B2 TiRu (Pm-3m); optB86b-vdW; density of states within about 0.2 eV of the Fermi level: 0.261 states/eV per atom; mean Fermi velocity: 7.164 10⁵ m/s
SrCd2H6 (P-31m); SCAN+rVV10; energy of formation: -0.01 eV per atom
PtMoTe4 (P-6m2); rMS-RPBEl (remark: doubtful: it includes the strain energy of another functional's geometry); energy of formation: -0.16 eV per atom
ordered Cd0.625Hg0.375S (P3m1), -3% biaxial strain parallel to (0001); r2SCAN+D3(BJ)-ATM+SOC; energy relative to the unstrained cell: 13.32 meV/atom; mean in-plane stress, positive in tension: -2.822 GPa
ZnGaAsO (Pca2_1); r2SCAN+rVV10; volume: 16.4 Å³ per atom
YBr3 (R-3); r2SCAN+D3(BJ); energy of formation: -2.37 eV per atom [experimental value: formation enthalpy = -845.6 kJ/mol (298 K, solution calorimetry in 4 N HX)]
LiCd2GaS4 (I-42m), +1.5% biaxial strain parallel to (001); GGA-PBEsol; energy relative to the unstrained cell: 1.365 meV/atom; mean in-plane stress, positive in tension: 0.648 GPa
ZrRh2Ga (I4/mmm); PET-OMat-S (machine-learned potential); bulk modulus: 179 GPa
BaSbO3 (C2/m); r²SCAN (remark: without LO-TO splitting); top optical phonon: 606 cm⁻¹ [experimental value: BaSbO3 (breathing-distorted cubic perovskite, Fm-3m): highest zone-centre phonon = 672 cm⁻¹ (powder, Raman scattering)]
HfWC (P31m); r²SCAN; resistivity from phonons at 300 K (in the basal plane): 65.40 μΩ cm; resistivity from phonons at 300 K (along c): 77.69 μΩ cm; electron-phonon coupling constant λ: 0.382; electrons' mean free path at 300 K: 3.950 nm
Sr4Ag (Pm-3m); GGA-PBEsol; lowest optical phonon at the zone centre (negative if imaginary): 41.27 cm⁻¹; electron-phonon coupling constant λ: 0.116; electrons' mean free path at 300 K: 19.74 nm
YHfCu4Al2 (P-6m2); HSE06; density of states within about 0.2 eV of the Fermi level: 0.254 states/eV per atom
ordered ZnS0.2Se0.8 (R3m); Stillinger-Weber (force field); volume: 22.2 Å³ per atom
Sc4Au3In (R-3m); PET-OMat-S (machine-learned potential); bulk modulus: 90 GPa
Pb3HgS2Te2 (P3m1); LAK (remark: doubtful: the gap is so narrow that the bands may be inverted); mean electron mass: 0.17 electron masses
Zr4CN3 (Pmmm); HSE06; energy of formation: -1.68 eV per atom
BaMg4Ga2Si (P4/mmm); GGA-PBEsol; density of states within about 0.2 eV of the Fermi level: 0.337 states/eV per atom; shear modulus (Hill average): 33.80 GPa; Young's modulus (Hill average): 81.53 GPa; elastic constant C11: 84.45 GPa; elastic constant C12: 29.05 GPa; elastic constant C13: 25.25 GPa
cubic perovskite SrFeO3, +4.5% uniaxial strain parallel to [001]; r2SCAN+SOC; density of states within about 0.2 eV of the Fermi level: 0.160 states/eV per atom; largest spin moment on one atom: 3.376 μB; largest orbital moment on one atom, in size: 0.010 μB [experimental value: unstrained SrFeO3 (cubic perovskite, Pm-3m): ordered moment = 2.96 μB (single crystal, for Fe, 2 K, single-crystal neutron diffraction)]
TiTaMg2 (P4/mmm); r²SCAN; density: 6.015 g/cm³; mean distance to the nearest neighbour: 2.837 Å; lattice constant a: 2.837 Å; lattice constant c: 9.517 Å; mean distance from the Mg site to its 12 nearest neighbours: 3.020 Å
Hf4ON (Cmmm); GGA-PBEsol; energy of formation: -1.56 eV per atom
Ti2VMoN2 (Imm2), -3% strain along [001], no Poisson relaxation; HISS+SOC; computed band gap: 0.00 eV
CaZn2TeO6 (R3); GGA-PBEsol; elastic constant C13: 83.33 GPa; elastic constant C33: 189.9 GPa; elastic constant C44: 49.12 GPa; Poisson's ratio (Hill average): 0.329; longitudinal speed of sound in a polycrystal: 6.053 km/s; transverse speed of sound in a polycrystal: 3.057 km/s
W2CSi (Pmn2_1); GGA-PBEsol; density of states within about 0.2 eV of the Fermi level: 0.486 states/eV per atom; shear modulus (Hill average): 116.2 GPa; Young's modulus (Hill average): 302.9 GPa; Poisson's ratio (Hill average): 0.304; longitudinal speed of sound in a polycrystal: 5.577 km/s; transverse speed of sound in a polycrystal: 2.960 km/s
SrPb3S4 (Cmmm); r²SCAN (remark: doubtful); mean electron mass: 0.19 electron masses
A7 Sb, -1.5% biaxial strain parallel to (10-10); PET-OMAD-S (machine-learned potential); volume: 29.2 Å³ per atom [experimental value: unstrained Sb (R-3m): volume = 30.20 Å³/atom (diffraction)]
BaHf2As2 (I4/mmm); PET-MAD-S 1.6 (machine-learned potential); shear modulus (Hill average): 27.60 GPa; Young's modulus (Hill average): 71.88 GPa; elastic constant C11: 98.18 GPa; elastic constant C12: 55.00 GPa; elastic constant C13: 38.22 GPa; elastic constant C33: 89.30 GPa
LaAu2Zn2B (P4/mmm); r²SCAN (remark: doubtful); resistivity times mean free path, ρλ (along c): 34.23 10⁻¹⁶ Ω m²
Rb2Li2MgZnSe4 (C222); G0W0+BSE; refractive index at 589 nm with excitons: 2.208
CsLuO2 (P63/mmc); HSE06+BSE; refractive index at 589 nm with excitons: 2.039
ordered LiMg0.5Hg0.5As (P-4m2); LDA; energy of formation: -0.57 eV per atom
Al5P3Se3 (Pmm2); rSCAN; volume: 22.5 Å³ per atom
CsRbTe (P4/nmm); rSCAN; volume: 56.1 Å³ per atom